Simulation summary

Mn2C (space group Pnnm) was studied in CHGNet 0.3.0 (machine-learned potential), where its cell volume per atom equals 10 Å³/atom.
Within GGA-PBEsol, SrRhO6I (space group P312) is found to have a cell volume per atom of 14 Å³/atom.
Hf4Mn (space group I4/m) was studied in r²SCAN, where its cell volume per atom equals 20 Å³/atom.
Measurements on unstrained Al6C3N2 (R-3m) find a volume of 11.08 Å³/atom (diffraction). Al6C3N2 (space group R-3m) (-1% [1-100] uniaxial strain) was studied in GGA-PBEsol, where its cell volume per atom equals 11 Å³/atom.